DFT results

- orthorhombic Al1 Ga1 In2 N4 (Amm2, #38), uniaxial strain ∥ [100]: +1%: GFN1-xTB (tight binding) volume per atom 14.7 A^3/atom
- monoclinic Ag2 Hg1 Se1 Si1 Te3 (Cm, #8), Cm ordering, 50% unlike pairs: DFT-r2SCAN volume per atom 30.5 A^3/atom
- alpha-Sr₂VO₄, +0.75% (001) biaxial strain: DFT-r2SCAN volume per atom 13.2 A^3/atom [experiment: unstrained Sr2VO4 (I4/mmm): volume = 13.22 Å³/atom (diffraction)]
- orthorhombic F12 Hf1 Pb2 Zr1 (C222, #21): DFT-PBEsol volume per atom 13.9 A^3/atom
- triclinic Pt2 S6 Se1 Te1 V2 (P1, #1), alternating spin-up and spin-down (001) planes: r2SCAN+D3(BJ) volume per atom 19.7 A^3/atom
- tetragonal Bi1 Sb1 W1 (I4/mmm, #139): r2SCAN+rVV10 volume per atom 25.7 A^3/atom
- trigonal C8 Si5 W3 (P3m1, #156): DFT-PBEsol volume per atom 11.3 A^3/atom
- tetragonal Cu3 Pt1 (P4/nmm, #129), -2.4% (001) biaxial strain: PET-MAD-S 1.6 (machine-learned potential) volume per atom 12.4 A^3/atom
- tetragonal Ir1 Pd1 Pt1 Si3 (P4mm, #99): DFT-PBEsol volume per atom 13.8 A^3/atom
- monoclinic Bi1 Ca2 Nb1 O6 (C2/m, #12): WC volume per atom 13.9 A^3/atom
- tetragonal Ag2 Au1 Co1 In2 (P4̄m2, #115): DFT-HSE06 volume per atom 18.7 A^3/atom
- HfTiRh6In4 (Amm2), -1% biaxial strain in the (001) plane: PET-MAD-S 1.6 (machine-learned potential) (remark: doubtful: it relaxed to a cell whose proportions differ from the given one's by over 8%) volume per atom 16.2 A^3/atom